compound & symmetry & system & theory & remark & result & measured \\
\hline
Pt₅Fe & Cmmm & - & PET-OMat-S (machine-learned potential) & - & bulk modulus B 175 GPa & - \\
MoCuO₄ & Cmcm & uniaxial strain ε = +1.6% along [100] & hybrid DFT (HSE06) & - & average volume per atom 13.2 Å³/atom & unstrained MoCuO4 (P-1): volume = 12.68 Å³/atom (diffraction) \\
HfSeBr₂ & R3m & - & MACE-MPA-0 (machine-learned potential) & doubtful: the cell is unstable against strain in DFT & C11 16.13 GPa; C12 69.25 GPa; C13 17.81 GPa; C33 15.34 GPa; C44 11.99 GPa & - \\
MnRb₂Br₄ & Fmmm & uniaxial strain ∥ [001]: +2%, transverse dimensions constant & optPBE-vdW & - & maximum spin magnetic moment on a single atom 4.325 μB & - \\
C₄H₃ClN₂ & P2₁/c & - & HSE06+D3(BJ) & - & calculated E_g 4.43 eV & - \\
In₂Cu₂Rh₄BC & I4/mmm & - & DFT (PBEsol) & - & heat of formation -0.15 eV atom⁻¹ & - \\
FeNa₂H₄ & I4/mmm & - & PET-OMat-S (machine-learned potential) & - & G_Hill 38.45 GPa; VRH Young's modulus 90.09 GPa; C11 113.3 GPa; C12 23.66 GPa; C13 16.83 GPa; C33 77.99 GPa & - \\
Zn₂SiTe₄ & I4̄2m & - & BLYP & - & calculated minimum direct band gap 1.517 eV & - \\
YKO₂ & P6₃/mmc & - & DFT (PBEsol) & - & average volume per atom 15.7 Å³/atom & - \\
C₅N₄ & R3c & external pressure of 2 GPa & rev-vdW-DF2 & - & average volume per atom 12.4 Å³/atom & - \\
InCoZrMg & F4̄3m & - & optB86b-vdW & - & m_h* (harmonic average over directions) 1.114 mₑ; G_Hill 47.03 GPa; VRH Young's modulus 123.4 GPa; C11 146.5 GPa; C12 90.77 GPa & - \\
GaInS₃ & Cmc2₁ & ε_biax = +1.2% in the (010) plane & r2SCAN+D3(BJ) & - & m_h* (harmonic average over directions) 0.805 mₑ; E_strain 2.683 meV/atom; average in-plane normal stress (+ tensile, − compressive) 1.635 GPa & - \\